Calculated properties

- trigonal Al3NPAs (P3m1), +0.75% axial strain in the [0001] direction: MACE-MPA-0 (machine-learned potential) atomic volume 17.8 Å^3/atom
- shandite Ni3Pb2S2, (0001) in-plane biaxial strain of +3%: DFT (LDA) atomic volume 17.1 Å^3/atom; vs measured: unstrained Ni3Pb2S2 (R-3m): volume = 17.51 Å³/atom (diffraction)
- monoclinic Sb2RuAlO6 (C2/m), pressure: 12 GPa: PET-OMat-S (machine-learned potential) atomic volume 11.2 Å^3/atom
- monoclinic ScAl3O6 (Cm): DFT-PBEsol atomic volume 10.1 Å^3/atom
- zincblende InP (F-43m): revPBE atomic volume 27.0 Å^3/atom; vs measured: volume = 25.03 Å³/atom (diffraction)
- rhombohedral Zn2PI (R3m), pressure: 0.5 GPa: PET-MAD-S 1.6+D3(BJ) (machine-learned potential) atomic volume 24.7 Å^3/atom
- orthorhombic TiWAl2 (Pmmm): DFT-PBEsol atomic volume 15.3 Å^3/atom
- rhombohedral Bi2Te3 (R-3m), (0001) in-plane biaxial strain of +0.75%: PBE+D3(BJ) atomic volume 33.7 Å^3/atom; vs measured: unstrained Bi2Te3 (R-3m): volume = 33.87 Å³/atom (diffraction)
- tetragonal ordered BaHf0.5Zr0.5O3 (P4/mmm): MACE-MPA-0 (machine-learned potential) atomic volume 15.1 Å^3/atom
- tetragonal PbSnO3 (P4mm), pressure: 4 GPa: DFT-PBE atomic volume 13.8 Å^3/atom; vs measured: PbSnO3 (Fd-3m) at ambient pressure: volume = 15.39 Å³/atom (diffraction)
- tetragonal ZrTaC2 (P4/mmm): LAK atomic volume 12.2 Å^3/atom
- TiTaSi2 (P-6m2): rev-vdW-DF2 atomic volume 15.4 Å^3/atom
- monoclinic PdNi3Ge2Si2 (Pm), (100) in-plane biaxial strain of +1.6%: DFT (LDA) atomic volume 13.2 Å^3/atom
- orthorhombic ordered In0.25Ga0.75N (Amm2), (010) in-plane biaxial strain of -1%: GFN1-xTB (tight binding) atomic volume 13.7 Å^3/atom
- tetragonal NaNbO3 (P4/mbm): DFT-PBEsol atomic volume 11.9 Å^3/atom; vs measured: NaNbO3 (Pbcm): volume = 11.88 Å³/atom (diffraction)
- Mo6C5 (C2/m): PET-OMat-S (machine-learned potential) atomic volume 11.4 Å^3/atom